We ran LAK on tetragonal BaN2Si (#122) and found that its volume per atom is 15 A^3/atom. In the lab, BaN2Si (Cmce) shows a volume of 15.09 Å³/atom (150 K, diffraction). We ran BEEF-vdW on tetragonal CdNi6Ta (#123) (under biaxial strain of -1% in the (001) plane) and found that its R(589 nm) is 62.22 %, its RI at 589 nm is 3.034, its optical extinction coefficient at a wavelength of 589 nm is 3.981, its RI at 193 nm is 1.262 and its optical extinction coefficient at a wavelength of 193 nm is 1.877. When monoclinic Br2CuFeI2 (#5) is calculated with r2SCAN+rVV10, the magnetic moment is 0.0 μB/atom. When rock-salt PbTe (#225) (+2.4% shear deformation between [110] and [001]) is calculated with PBEsol, the calculated min. direct gap is 0.635 eV. Measurements on unstrained PbTe (rocksalt, Fm-3m) find a smallest direct gap of 0.32 eV (300 K, direct). We ran PET-OMat-S (machine-learned potential) on rhombohedral C3CrHfTa2 (#160) and found that its volume per atom is 12 A^3/atom. We ran r2SCAN on trigonal Pb3SSe2 (#164) (under biaxial strain of -0.75% in the (0001) plane) and found that its out-of-plane strain normal to (0001) is 0.774 %. We ran PET-OMAD-S (machine-learned potential) on ZrNb2WC4 (R3m) and found that its Hill shear modulus is 146.4 GPa, its Hill-averaged Young's modulus is 373.4 GPa, its elastic modulus C11 is 461.3 GPa, its elastic modulus C12 is 165.0 GPa, its elastic modulus C13 is 204.2 GPa and its elastic modulus C33 is 422.4 GPa. We ran PBEsol on monoclinic NiS4V2 (#12) (using the NiAl2S4 cell parameters) and found that its mean NN distance is 2.342 Å and its avg. NN distance at the V site (6 neighbors) is 2.426 Å. When tetragonal Al2LaPd2 (#129) (under biaxial strain of +1.5% in the (001) plane) is calculated with HSE06, the strain energy is 3.011 meV/atom and the half-trace of the in-plane stress tensor (compression negative) is 1.794 GPa. When trigonal Ge3SeTe2 (#156) is calculated with LDA, the direction-averaged hole mass m_h (harmonic mean) is 0.065 m₀. When tetragonal HfO6TaZr (#107) is calculated with r2SCAN, the unit-cell parameter a is 3.573 Å, the lattice constant c is 14.99 Å, the ρ_calc is 9.487 g/cm3 and the mean NN distance is 2.164 Å. We ran SevenNet-0 (machine-learned potential) on SrCaAg2AsP (P-3m1) (-1.5% biaxial strain in the (0001) plane) and found that its volume per atom is 23 A^3/atom. When C6HBr2N3O6 (C2) is calculated with DD-RSH-CAM, the calculated bandgap energy is 5.1 eV. When L12 Rh3V is calculated with vdW-DF-C09, the volume per atom is 13 A^3/atom. In experiments on it, the volume is 13.55 Å³/atom (diffraction). We ran HSE06 on tetragonal Mn3RuSi4Y2 (#115) (remark: doubtful) and found that its volume per atom is 17 A^3/atom. When Hg6Cu (R-3m) is calculated with r2SCAN, the ρ_calc is 13.13 g/cm3, the unit-cell parameter a is 7.903 Å, the lattice constant c is 8.887 Å and the avg. NN distance at the Hg site (12 neighbors) is 3.297 Å.